Calculated properties

Compound; Symmetry; Functional; Result; measured
O8 Sn1 Ti3; P-4m2; DFT-HSE06; "calculated direct band gap 3.91 eV; density 4.54 g cm⁻³; energy above the convex hull of competing phases 39 meV/atom"; -
Bi12 O26 S1 Te6 Y2; Fmm2; DFT-HSE06; calculated direct band gap 2.01 eV; -
Cs2 Ge2 O3 Se2; P-43m; DFT-HSE06; "calculated direct band gap 3.53 eV; calculated band-gap energy (incl. SOC) 3.45 eV; density 3.43 g cm⁻³; energy above the convex hull of competing phases -14 meV/atom"; -
As2 Mo1 Te2; P3m1; DFT-HSE06; calculated direct band gap 1.41 eV; -
S3 Sb1 Tl3; R3m; DFT-HSE06; calculated direct band gap 1.93 eV; -
NbFeSb; F-43m; HSEsol; "calculated direct band gap 2.19 eV; density 9.03 g cm⁻³; energy above the convex hull of competing phases 191 meV/atom"; -
N6 Ti2 Zn3 Zr1; Cmc2_1; r2SCANh; "calculated direct band gap 2.63 eV; calculated band-gap energy (incl. SOC) 2.27 eV; density 5.80 g cm⁻³; energy above the convex hull of competing phases 46 meV/atom"; -
Al1 Br3 Cl2 Se1 Te1 Y2; C2/c; DFT-HSE06; calculated direct band gap 3.60 eV; -
Al1 In1 O3; Pna2_1; DFT-HSE06; calculated direct band gap 4.00 eV; -
Bi2 Sn1 Te4; R-3m; DFT-HSE06; calculated direct band gap 0.79 eV; -
B4 Os1; I4_1/acd; DFT-HSE06; "calculated direct band gap 2.89 eV; density 9.89 g cm⁻³"; -
Gd5Y3O12; I212121; DFT-HSE06; "calculated direct band gap 5.33 eV; calculated band-gap energy (incl. SOC) 5.28 eV"; -
YbBe2P2; P-3m1; DFT-HSE06; calculated direct band gap 1.23 eV; -
Cu2 O5 Sr2; P2/c; r2SCANh; "calculated direct band gap 1.69 eV; density 4.88 g cm⁻³; energy above the convex hull of competing phases 84 meV/atom"; -
F2 Ge1 O1; C2/c; DFT-HSE06; "calculated direct band gap 4.56 eV; density 4.78 g cm⁻³; energy above the convex hull of competing phases 110 meV/atom"; -
As1 Ga2 Ir3 Li3 Sc1 Ta2; Imm2; DFT-HSE06; "calculated direct band gap 1.86 eV; calculated band-gap energy (incl. SOC) 1.58 eV; density 11.64 g cm⁻³; energy above the convex hull of competing phases 95 meV/atom"; -
Pb1 Se2 Si2; P-3m1; DFT-HSE06; calculated direct band gap 1.19 eV; -
Br1 F5 Sr1; P-1; PBE0; "calculated direct band gap 6.39 eV; calculated band-gap energy (incl. SOC) 6.24 eV; density 3.31 g cm⁻³; energy above the convex hull of competing phases 8 meV/atom"; -
Ru4 Sn2 Ti1 Zr1; P4/mmm; DFT-HSE06; calculated direct band gap 0.58 eV; -
Ga1 Ge4 Ir1 Re2; P-4n2; DFT-HSE06; calculated direct band gap 1.18 eV; -
F5 Li1 Pd1; C2/c; DFT-HSE06; calculated direct band gap 2.28 eV; -
F1 O7 Ta3; Cmmm; DFT-HSE06; calculated direct band gap 4.42 eV; -
CsHgBSe3; Cmcm; HSEsol; "calculated direct band gap 2.08 eV; calculated band-gap energy (incl. SOC) 1.91 eV; density 4.69 g cm⁻³; energy above the convex hull of competing phases 96 meV/atom"; -
As1 Co1 S1; Pmn2_1; DFT-HSE06; "calculated direct band gap 1.77 eV; calculated band-gap energy (incl. SOC) 0.77 eV"; As1 Co1 S1 (cobaltite, Pca21): band gap = 0.6 eV (298 K)
Cu3 Ga3 Hg4 Mg4 Te14; C222; DFT-r2SCAN; calculated direct band gap 0.62 eV; -
SrLaAlO4; I4mm; DFT-HSE06; "calculated direct band gap 4.82 eV; density 5.98 g cm⁻³; energy above the convex hull of competing phases 7 meV/atom"; SrLaAlO4 (tetragonal, I4/mmm): density = 5.93 g/cm³
Al1 K1 Mg1 P2; P3m1; DFT-HSE06; "calculated direct band gap 2.11 eV; density 2.17 g cm⁻³; energy above the convex hull of competing phases 51 meV/atom"; -
MgMoO4; P-1; DFT-r2SCAN; calculated direct band gap 4.56 eV; MgMoO4 (C2/m): band gap = 4.97 eV (single crystal, optical absorption edge)
Cu3 K1 Se2; P-3m1; DFT-HSE06; calculated direct band gap 2.45 eV; -
Mg1 N2 Zn2; Ibca; DFT-HSE06; calculated direct band gap 1.49 eV; -
(PH4)Br·3HF; R3; DFT-HSE06; "calculated direct band gap 6.45 eV; calculated band-gap energy (incl. SOC) 6.11 eV"; -
Au1 S1; Imma; DFT-r2SCAN; calculated direct band gap 1.66 eV; -